Computed values

PET-OMat-S (machine-learned potential) run on Sn3Ge5Se5Te3 [Pm], neutral Sn vacancy (next to 2 Se and 1 Te), 32-atom cell, from the pure elements (remark: doubtful: it includes the strain energy of another functional's geometry) finished: E_f = 1.2 eV
N12 run on RhSi2Y2 [#127] finished: density of states N(E) averaged over approximately EF ± 0.2 eV = 0.517 states/eV per atom
PBEsol run on Hf4IrPd [P4/mcc], Ni substituting for Pd, 1 in 4 finished: substitution energy = 0.5 eV
PBEsol run on BaFeMnP2 [#119], chlorine incorporated on the phosphorus sublattice (Cl_P), 1 in 10 finished: lattice constant a = 3.790 Å, unit cell dimension c = 12.07 Å, average nearest-neighbor distance at the 4-coordinate dopant site = 2.160 Å, relative variation of the volume per atom = -0.554 %
r²SCAN+D3(BJ) run on Ag4Cu(110) surface [#123], 4.0 Å film finished: calculated E_gap = 0.0 eV
r2SCAN run on HfO8TiW2(001) surface [#71], 3.4 Å film finished: E_vac − EF = 4.7 eV
SevenNet-l3i5 (machine-learned potential) run on IrNi2Sc4 [#166] finished: lowest optical-branch frequency at the BZ center (negative for an imaginary mode) = 37.37 1/cm
WC run on SeTe7Zn8 [#8], neutral missing tellurium atom (v_Te) (site 2 of 5), 32-atom cell, from the pure elements (remark: doubtful: it includes the strain energy of another functional's geometry) finished: E_f = 3.1 eV
SOGGA11 run on CaMgMo2O12Te2 [#81] (remark: doubtful: it includes the strain energy of another functional's geometry) finished: heat of formation = -1.6 eV atom⁻¹
r2SCAN run on Co2Ni3 [#139] finished: magnetic moment = 1.1 μ_B/atom
MS1 run on Ta2Mo2S5Se3 [P3m1], Sb substituting for Ta (next to 3 S and 3 Se), 1 in 6 finished: density of states N(E) averaged over approximately EF ± 0.4 eV = 0.321 states/eV per atom
PBEsol run on dicalcium manganate [#55] (remark: without LO-TO splitting) finished: top zone-centre optical mode = 651 1/cm
r2SCAN run on RuIrO4 [I41md] finished: density of states N(E) averaged over approximately EF ± 0.4 eV = 0.457 states/eV per atom
PET-OMAD-S (machine-learned potential) run on Sc3Ga2N5 [Immm] finished: average volume per atom = 11 Å3/atom
r²SCAN+SOC run on HfTi3C2 [P63/mmc], neutral Hf-on-Ti antisite (3-fold site), 48-atom cell finished: density of states N(E) averaged over approximately EF ± 0.4 eV = 0.578 states/eV per atom
HSE06@PBE run on tin dioxide(001) surface [#227], 4.5 Å film finished: CBM depth below vacuum = 4.8 eV; vs measured: SnO2 (P42/mnm): electron affinity = 4.9 eV
r²SCAN+SOC run on Zr3In [I4/mmm] finished: density of states N(E) averaged over approximately EF ± 0.4 eV = 0.883 states/eV per atom
SevenNet-l3i5+D3(BJ) (machine-learned potential) run on K2NiF4-type dicalcium silicate, silver incorporated on the calcium sublattice (Ag_Ca), 1 in 10 finished: substitution energy = 6.9 eV
r2SCAN run on NiPtTiZn [#119], neutral missing platinum atom (v_Pt), 32-atom cell finished: average nearest-neighbor outward relaxation at the defect site = -0.045 Å, greatest distance moved by any host atom = 0.113 Å
r2SCAN run on alpha-zinc orthovanadate, copper incorporated on the vanadium sublattice (Cu_V), 1 in 4 finished: calculated widest gap in the density of states around EF = 1.911 eV, calculated HOMO-LUMO gap = 0.065 eV; vs measured: undoped Zn3V2O8 (Cmce): band gap = 2.96 eV (powder, UV-vis absorption edge with integrating sphere)
PBEsol run on B5Ga2P6Sb [#160] finished: density of states N(E) averaged over approximately EF ± 0.4 eV = 0.070 states/eV per atom
PET-OMat-S+D3(BJ) (machine-learned potential) run on CrH6Sc2 [#225] finished: longitudinal wave velocity of the polycrystalline aggregate = 7.439 km s⁻¹, transverse sound velocity vt of the polycrystalline aggregate = 4.380 km s⁻¹, ΘD (elastic) = 737.1 K
HSE06 run on GaInO3 II, copper incorporated on the gallium sublattice (Cu_Ga), 1 in 6 (remark: doubtful) finished: calculated widest gap in the density of states around EF = 2.267 eV; vs measured: undoped GaInO3 (β-Ga2O3 type, C2/m): band gap = 3.3 eV (approximate)
PBEsol run on CdGe2O6Sn [#15] finished: heat of formation = -1.5 eV atom⁻¹